Calculated properties

Crystal	Space group	Functional	Remark	Result	experimental value
Li2V(AsO4)(CO3)	P21/m, no. 11	r²SCAN	-	theoretical Eg (direct) 1.10 eV	-
AgS2IO8	C2/m, no. 12	r2SCAN+rVV10	-	theoretical Eg (direct) 2.01 eV; theoretical E_gap with SO coupling 1.76 eV	-
C6H6CdINO3	P-1	r2SCAN+rVV10	-	theoretical Eg (direct) 3.47 eV; theoretical E_gap with SO coupling 3.34 eV	-
K6AuH2F3	C2/m, no. 12	HSE06	-	theoretical Eg (direct) 3.55 eV; theoretical E_gap with SO coupling 3.35 eV; theoretical min. direct gap (incl. SOC) 3.42 eV	-
MgHf2O5	Cmcm	HSE06	-	theoretical Eg (direct) 6.45 eV; theoretical E_gap with SO coupling 6.44 eV; theoretical min. direct gap (incl. SOC) 6.44 eV	-
NaIrF5	C2/c, no. 15	r²SCAN	-	theoretical Eg (direct) 0.78 eV	-
RbV2PS10	Pc, no. 7	r2SCAN+rVV10	-	theoretical Eg (direct) 1.51 eV	-
chromium niobate (CrNbO4)	I-4m2, no. 119	HSE06	-	theoretical Eg (direct) 2.22 eV	CrNbO4 (alloy, P42/mnm): band gap = 2.39 eV (UV-vis diffuse reflectance)
ZnCr2O(PO4)2	Pnma, no. 62	HSE06	-	theoretical Eg (direct) 3.94 eV	-
K2Be2Si3O9	P21/c, no. 14	HSE06	-	theoretical Eg (direct) 6.71 eV; theoretical E_gap with SO coupling 6.67 eV	-
KNaCd3O4	Cm, no. 8	HSE06	-	theoretical Eg (direct) 1.73 eV; theoretical E_gap with SO coupling 1.73 eV	-
BaDy2CoO5	Pnma, no. 62	HSE06	4f levels left out	theoretical Eg (direct) 3.85 eV	-